Computed values

Task: estimate the GGA-PBE result for cubic W (Im-3m).
Answer: volume 16.1 Å³/atom
In the lab, W (Im-3m) shows a volume of 15.85 Å³/atom (298 K, diffraction).

Task: estimate the GGA-PBEsol result for In5AlN6 (P31m).
Answer: volume 14.5 Å³/atom